First-principles data

Task: estimate the PBE+U result for Gd<sub>2</sub>CO<sub>5</sub> (Cmcm).
Answer: ΔE<sub>f</sub> -3.2 eV per atom

Task: estimate the PBE+D3(BJ) result for Sn<sub>2</sub>GePb (Pmm2).
Answer: ΔE<sub>f</sub> 0.2 eV per atom

Q: What does r2SCAN give for Mg<sub>2</sub>CdZnO<sub>4</sub> (Pmm2) (remark: doubtful: it includes the strain energy of another functional's geometry)?
A: The ΔE<sub>f</sub> is -2.1 eV per atom.

Q: What does SevenNet-0 (machine-learned potential) give for HfZr<sub>2</sub>GeO<sub>8</sub> (P-4m2)?
A: The ΔE<sub>f</sub> is -2.8 eV per atom.

Task: estimate the MACE-MPA-0 (machine-learned potential) result for Ba3ZrHf2O9 (P4/mmm).
Answer: ΔE<sub>f</sub> -3.5 eV per atom

Q: What does PET-OMat-S (machine-learned potential) give for Hf2ZrTaSi4 (Pmm2)?
A: The ΔE<sub>f</sub> is -0.4 eV per atom.

Q: What does PBE+U give for Li<sub>2</sub>MnZrF<sub>8</sub> (I-4)?
A: The ΔE<sub>f</sub> is -3.5 eV per atom.

Q: What does vdW-DF2 give for WReS<sub>3</sub>Te (P3m1) (remark: doubtful: it includes the strain energy of another functional's geometry)?
A: The ΔE<sub>f</sub> is -0.2 eV per atom.

Task: estimate the LDA result for Sr<sub>2</sub>YTaF<sub>12</sub> (C222).
Answer: ΔE<sub>f</sub> -4.1 eV per atom

Q: What does MS2 give for Bi4O4TeSe (Cmmm) (remark: doubtful: it includes the strain energy of another functional's geometry)?
A: The ΔE<sub>f</sub> is -1.0 eV per atom.

Q: What does r2SCAN give for WReP<sub>4</sub> (Cm) (remark: doubtful: it includes the strain energy of another functional's geometry)?
A: The ΔE<sub>f</sub> is -0.3 eV per atom.

Task: estimate the r2SCAN result for Al2Pt (P4/mmm).
Answer: ΔE<sub>f</sub> -0.7 eV per atom
Experiment gives Al2Pt (Fm-3m) a formation enthalpy of -252 kJ/mol (quoted from the de Boer and Pretorius compilations).

Q: What does vdW-DF-C09 give for TaNbO<sub>5</sub> (Pm)?
A: The ΔE<sub>f</sub> is -2.9 eV per atom.

Task: estimate the PBE result for LuNiAu<sub>12</sub> (Fm-3c).
Answer: ΔE<sub>f</sub> 0.0 eV per atom

Task: estimate the PBEsol result for FePtB (Cm) (remark: doubtful: it includes the strain energy of another functional's geometry).
Answer: ΔE<sub>f</sub> -0.1 eV per atom

Q: What does PBE+U give for Mn<sub>9</sub>Ni<sub>3</sub>O<sub>16</sub> (C2)?
A: The ΔE<sub>f</sub> is -1.8 eV per atom.